Computed values

| crystal | space group | case | method | remark | total magnetic moment per atom [μB per atom] | observed |
|---|---|---|---|---|---|---|
| Cs$_2$MnCl$_5$Br | I4mm | - | optB88-vdW+U+SOC | - | 0.33 | - |
| Cs$_3$CuF$_6$ | P$\bar{1}$ | - | PBEsol+SOC | - | 0.20 | - |
| RhCo$_5$ | P4/mmm | on the lattice of RhCu5 | HSE06 hybrid DFT | - | 1.77 | - |
| Fe$_2$Co$_3$Si | P$\bar{3}$m1 | - | HSE06 hybrid DFT | - | 1.83 | - |
| CsCl-type CoFe | - | +2.4% biaxial strain in the (110) plane, other dimensions held | r2SCAN meta-GGA | - | 2.43 | unstrained CoFe (CsCl type (B2), Pm-3m): saturation moment per atom 2.35 μB (atomically ordered) |
| LiFeI$_4$ | I$\bar{4}$ | - | r2SCAN meta-GGA | not the ground state | 0.83 | - |
| CuGeF$_6$ | P$\bar{1}$ | - | r2SCAN+rVV10 | - | 0.12 | - |
| YCo4Ga | F-43m | -1% uniaxial strain along [001] | HSE06 hybrid DFT | - | 1.21 | unstrained YCo4Ga (alloy, P6/mmm): saturation moment per atom 0.7167 μB (4 K, magnetisation to 9 T) |